Simulation summary

Q: What does DFT-PBEsol give for ZrCrSb (Pnma) (-0.8% uniaxial strain along [010])?
A: The atomic volume is 18.7 Å3/atom.

Q: What does DFT-PBEsol give for ordered Rb<sub>0.5</sub>Na<sub>0.5</sub>BiTi<sub>2</sub>O<sub>6</sub> (Amm2)?
A: The atomic volume is 12.9 Å3/atom.

Q: What does DFT-PBEsol give for ordered PbCd<sub>2</sub>Se<sub>1.5</sub>Te<sub>1.5</sub> (Cm) (at 1.5 GPa)?
A: The atomic volume is 30.5 Å3/atom.

Q: What does DFT-r2SCAN give for Ga<sub>6</sub>NP<sub>4</sub>As (P3m1)?
A: The atomic volume is 19.1 Å3/atom.

Task: estimate the PET-OMat-S (machine-learned potential) result for K<sub>2</sub>CrCl<sub>2</sub>Br<sub>2</sub> (I4/mmm).
Answer: atomic volume 29.6 Å3/atom

Task: estimate the DFT-PBEsol result for CuInSbS4 (Imma).
Answer: atomic volume 20.8 Å3/atom

Task: estimate the rigid-ion Morse (force field) result for 3R-ScCuO<sub>2</sub> (+4.5% biaxial strain in the (0001) plane).
Answer: atomic volume 13.7 Å3/atom
Measurements on unstrained ScCuO2 (R-3m) find a volume of 12.75 Å³/atom (diffraction).

Q: What does DFT-r2SCAN give for FeCo2Ga (Fm-3m) (at 6 GPa)?
A: The atomic volume is 11.1 Å3/atom.
When FeCo2Ga (Fm-3m) at ambient pressure is measured, the volume is 11.80 Å³/atom (diffraction).

Task: estimate the DFT-r2SCAN result for Mg<sub>2</sub>Zn<sub>5</sub>S<sub>4</sub>Se<sub>3</sub> (R3m).
Answer: atomic volume 21.8 Å3/atom

Q: What does DFT-r2SCAN give for O3-NaCoO<sub>2</sub> (R-3m)?
A: The atomic volume is 9.3 Å3/atom.

Q: What does HSE06+D3 give for C<sub>3</sub>H<sub>9</sub>ClSi (P2<sub>1</sub>/m) (at 2 GPa)?
A: The atomic volume is 9.5 Å3/atom.
In experiments on C3H9ClSi (P21/m) at ambient pressure, the volume is 11.72 Å³/atom (157 K, diffraction).

Q: What does SevenNet-0 (machine-learned potential) give for Pt2In3 (P-3m1) (-1% uniaxial strain along [11-20])?
A: The atomic volume is 20.9 Å3/atom.

Q: What does MACE-MPA-0 (machine-learned potential) give for BeZnSi<sub>2</sub>As<sub>4</sub> (I-42m)?
A: The atomic volume is 20.8 Å3/atom.

Q: What does DFT-PBEsol give for ordered CsMgZn<sub>3</sub>As<sub>1.5</sub>P<sub>1.5</sub> (C2) (C2 order with 73% unlike pairs)?
A: The atomic volume is 22.5 Å3/atom.

Task: estimate the DFT-r2SCAN result for PbZnPt<sub>3</sub>Sb (P1, triclinic).
Answer: atomic volume 19.7 Å3/atom

Task: estimate the DFT-PBEsol result for Pd<sub>6</sub>Se (R-3m) (+1% uniaxial strain along [1-100]).
Answer: atomic volume 14.9 Å3/atom

Task: estimate the CHGNet 0.3.0 (machine-learned potential) result for AuInS<sub>2</sub> (P4<sub>2</sub>/m) (+1% biaxial strain in the (001) plane).
Answer: atomic volume 30.9 Å3/atom

Task: estimate the DFT-PBEsol result for Pd4Ni5 (I4/m).
Answer: atomic volume 12.6 Å3/atom

Q: What does DFT-r2SCAN give for Y6In3O2 (I4/mmm) (+1.6% biaxial strain in the (001) plane)?
A: The atomic volume is 25.1 Å3/atom.

Task: estimate the DFT-PBEsol result for Sr<sub>3</sub>Zn<sub>4</sub>Si<sub>2</sub> (C2/m) (+0.75% biaxial strain in the (001) plane).
Answer: atomic volume 23.6 Å3/atom

Task: estimate the DFT-r2SCAN result for La<sub>2</sub>Cu<sub>2</sub>O<sub>5</sub> (Pbam) (-1.2% biaxial strain in the (001) plane).
Answer: atomic volume 12.2 Å3/atom
Experimentally, unstrained La2Cu2O5 (Pbam) has a volume of 12.53 Å³/atom (diffraction).

Task: estimate the SevenNet-0 (machine-learned potential) result for YbRuSe<sub>3</sub> (Pnma) (remark: doubtful: it relaxed to a cell whose proportions differ from the given one's by over 8%).
Answer: atomic volume 20.1 Å3/atom

Q: What does DFT-r2SCAN give for Ti2Mo5Co (Pmmm) (+2% uniaxial strain along [100])?
A: The atomic volume is 15.2 Å3/atom.

Task: estimate the DFT-r2SCAN result for In<sub>2</sub>Ga<sub>2</sub>BAs<sub>5</sub> (R3m).
Answer: atomic volume 23.3 Å3/atom

Q: What does DFT-r2SCAN give for BeMg7S6Se2 (P3m1)?
A: The atomic volume is 22.4 Å3/atom.

Q: What does r²SCAN+SOC give for RuIrCu<sub>2</sub>Al<sub>2</sub> (Fmm2)?
A: The atomic volume is 13.5 Å3/atom.

Task: estimate the DFT-PBEsol result for CsAu<sub>2</sub>As (Cmcm).
Answer: atomic volume 32.4 Å3/atom

Q: What does rev-vdW-DF2 give for HfSSe (P63mc)?
A: The atomic volume is 23.7 Å3/atom.

Task: estimate the PET-OMat-S (machine-learned potential) result for Ca<sub>2</sub>MnS<sub>3</sub> (C2/m) (at 6 GPa).
Answer: atomic volume 19.6 Å3/atom

Q: What does PET-OMat-S (machine-learned potential) give for KIBr<sub>2</sub> (R-3m)?
A: The atomic volume is 51.3 Å3/atom.

Task: estimate the DFT-PBEsol result for TaRh<sub>2</sub>Al<sub>5</sub> (I4/mmm).
Answer: atomic volume 14.6 Å3/atom

Task: estimate the DFT-PBEsol result for SrCa<sub>2</sub>Ga<sub>4</sub> (Immm).
Answer: atomic volume 25.4 Å3/atom